Computed values

1. rutile germania (P4₂/mnm), rutile-type starting structure: PBE+D3(BJ) V/N 10 Å^3/atom [expt.: volume = 9.21 Å³/atom (diffraction)]
2. wurtzite ZnS (P63mc), -1% uniaxial strain along [11-20]: Stillinger-Weber (force field) V/N 20 Å^3/atom [expt.: unstrained ZnS (P63mc): volume = 19.81 Å³/atom (diffraction)]
3. TaMo3N4 (P2/m), +2.25% uniaxial strain along [001]: PET-OMAD-S (machine-learned potential) V/N 10 Å^3/atom
4. Nb₂Zr₂TiN₅ (R3̄m): PBEsol V/N 11 Å^3/atom
5. Sc₅GaN₆ (P4/mmm): PBEsol V/N 11 Å^3/atom
6. face-centered cubic platinum, P = 6 GPa: MEAM (force field) V/N 15 Å^3/atom [expt.: Pt (Fm-3m) at ambient pressure: volume = 15.08 Å³/atom (diffraction)]
7. K₂TaSbO₆ (P4/mmm): r2SCAN V/N 13 Å^3/atom
8. fluorite-type CoSi2 (Fm-3m): r2SCAN V/N 13 Å^3/atom [expt.: volume = 12.87 Å³/atom (diffraction)]
9. BaCaNb2O6 (P4/mmm), -3% biaxial strain in the (001) plane: PBEsol V/N 13 Å^3/atom
10. Ti2VCN2 (P-3m1), +0.8% uniaxial strain along [0001]: PBE (remark: doubtful) V/N 10 Å^3/atom
11. BiIn₃O₆ (R3), under biaxial strain of -2% in the (112̄0) plane: PBEsol V/N 13 Å^3/atom
12. TiMoN₂O₂ (C2/m), under biaxial strain of +1% in the (010) plane: PET-OMat-S (machine-learned potential) V/N 13 Å^3/atom
13. mercury(I) tellurite (Pma2), P = 0.5 GPa: PBE+D3(BJ) V/N 19 Å^3/atom [expt.: Hg2TeO3 (Pma2) at ambient pressure: volume = 19.69 Å³/atom (diffraction)]
14. RbLuSe2 (R-3m), +1.5% uniaxial strain along [0001]: PBEsol V/N 29 Å^3/atom [expt.: unstrained RbLuSe2 (R-3m): volume = 29.06 Å³/atom (153 K, diffraction)]
15. SiO2 (Pna21): PBE V/N 16 Å^3/atom [expt.: SiO2 (P3221): volume = 12.55 Å³/atom (diffraction)]
16. AlB₇P₈ (Imm2), P = 0.5 GPa: PBE+D3(BJ) V/N 16 Å^3/atom
17. TaW5Mo2 (Pm), -1% biaxial strain in the (010) plane: MACE-MPA-0 (machine-learned potential) V/N 16 Å^3/atom
18. CuAsTe₂ (P4̄m2): PBEsol V/N 28 Å^3/atom
19. Fe₂PtPdNi₄ (Amm2), -0.5% axial strain in the [001] direction: EAM (force field) V/N 12 Å^3/atom
20. LiHgB₂C₂ (P3̄m1), P = 8 GPa: PBE+D3(BJ) V/N 9 Å^3/atom
21. TaNbP₂ (C2), C2 ordered phase: PBEsol V/N 15 Å^3/atom
22. AlIn₃Sb₂Bi₂ (Fmm2), +1% axial strain in the [010] direction: MACE-MPA-0 (machine-learned potential) V/N 32 Å^3/atom
23. Cd3S2Se (P3m1), -1% uniaxial strain along [0001]: MACE-MPA-0 (machine-learned potential) V/N 27 Å^3/atom
24. WMoSe₂Te₂ (P6̄m2): r2SCAN+D3(BJ) V/N 23 Å^3/atom
25. Zr₂Br₃Cl₅ (P1), under biaxial strain of +2% in the (001) plane: PBE+D3(BJ) V/N 30 Å^3/atom
26. BaSrHfNbO₆ (F4̄3m): PET-OMAD-S (machine-learned potential) V/N 14 Å^3/atom
27. BIn₂N₃ (P3m1): LDA V/N 12 Å^3/atom
28. Si₇C (P4̄3m), under biaxial strain of +0.8% in the (111) plane: Tersoff (force field) V/N 17 Å^3/atom
29. SiGe (Cm): PBEsol V/N 21 Å^3/atom
30. Cr₆PAs₅ (R32): SevenNet-l3i5 (machine-learned potential) V/N 16 Å^3/atom
31. Ge₂SbAlTe₅ (P3m1): rev-vdW-DF2 V/N 29 Å^3/atom
32. Ta6PtPd (P4/mmm): PET-OMat-S (machine-learned potential) V/N 17 Å^3/atom